First-principles data

Formula & Space group & System & measured & Functional & Volume per atom [Å³/atom] \\
\hline
Cd2ZnHgSe2Te2 & Pc & 2 + 2 superlattice & - & PET-MAD-S 1.6 (machine-learned potential) & 30 \\
trigonal TiVCrN$_{3}$ & #164 & - & - & DFT-LDA & 9 \\
chalcopyrite ZnGeP$_{2}$ & #122 & - & volume = 20.05 Å³/atom (diffraction) & DFT (PBEsol) & 20 \\
CoNiAg2Cu4 & P4/nmm & 2 + 2 superlattice & - & SevenNet-0 (machine-learned potential) & 13 \\
fcc Ti & - & - & Ti (P63/mmc): volume = 17.66 Å³/atom (diffraction) & EAM (force field) & 18 \\
monoclinic Na$_{4}$SiGeO$_{6}$ & #8 & 1:1 superlattice & - & PBE+D3 & 14 \\
tetragonal ordered Hf$_{0.5}$Ti$_{0.5}$O$_{2}$ & #119 & 1:1 superlattice & - & DFT (PBE) & 13 \\
trigonal ZrSnSSe$_{3}$ & #156 & 2:2 superlattice & - & DFT-LDA & 24 \\
rhombohedral Sr$_{2}$N & #166 & - & - & optB88-vdW & 29 \\
AgAuTl2O4 & P-6m2 & - & - & SevenNet-0 (machine-learned potential) & 17 \\
Zr$_{2}$CSe MAX phase & - & - & - & DFT (r2SCAN) & 17 \\
trigonal Ga$_{2}$AlInN$_{2}$As$_{2}$ & #156 & 3:3 superlattice & - & DFT (PBEsol) & 18 \\
Mn3Sn & P63/mmc & - & volume = 15.77 Å³/atom (diffraction) & DFT (PBE) & 14 \\
trigonal Co$_{2}$Cu$_{2}$AlIn & #156 & 2:2 superlattice & - & SevenNet-0 (machine-learned potential) & 14 \\
hexagonal ZrWN$_{2}$ & #187 & 4:4 superlattice & - & SevenNet-l3i5 (machine-learned potential) & 12 \\
monoclinic ordered Hf$_{0.5}$Zr$_{0.5}$N & #12 & - & - & PET-OMAD-S (machine-learned potential) & 12 \\
rhombohedral Li$_{2}$TaNbO$_{6}$ & #146 & 2:2 superlattice & - & MACE-MPA-0 (machine-learned potential) & 11 \\
Cu & Fm-3m & - & volume = 11.60 Å³/atom (diffraction) & PET-OMAD-S (machine-learned potential) & 11 \\
hexagonal TiSi$_{2}$C$_{3}$ & #186 & - & - & DFT-LDA & 11 \\
Ga2SbAs & P-4m2 & 3 + 3 superlattice & - & PET-OMAD-S (machine-learned potential) & 26 \\
tetragonal Mg$_{2}$CdAs$_{2}$ & #115 & - & - & DFT (PBEsol) & 21 \\
orthorhombic ZrTi$_{2}$VSi$_{2}$Ge$_{2}$ & #47 & 2:2 superlattice & - & RPBE & 16 \\
monoclinic In$_{2}$AlGaP$_{2}$As$_{2}$ & #6 & 3:3 superlattice & - & MACE-MPA-0 (machine-learned potential) & 25 \\
ZrS2 & P-3m1 & - & - & PBE+D3(BJ) & 22 \\
tetragonal TaTiCo$_{4}$Al$_{2}$ & #123 & 1:1 superlattice & - & DFT (PBE) & 13 \\
tetragonal Fe$_{4}$CoCuNi$_{2}$ & #123 & 2:2 superlattice & - & MACE-MPA-0 (machine-learned potential) & 12 \\
Zr2TaNbN4 & Cm & 1 + 1 superlattice & - & DFT (r2SCAN) & 11 \\
CuPt-ordered GaP$_{0.5}$As$_{0.5}$ & - & - & - & WC & 22 \\
rhombohedral FeCoPtNi & #160 & - & - & DFT (PBE) & 13 \\
Mn2FePdNi4 & P-4m2 & 1 + 1 superlattice & - & DFT (PBEsol) & 12 \\
hexagonal ordered Hg$_{0.5}$Mg$_{0.5}$S & #186 & - & - & PET-OMat-S (machine-learned potential) & 25 \\
cubic MgTlH$_{3}$ & #221 & - & - & MACE-MPA-0 (machine-learned potential) & 13 \\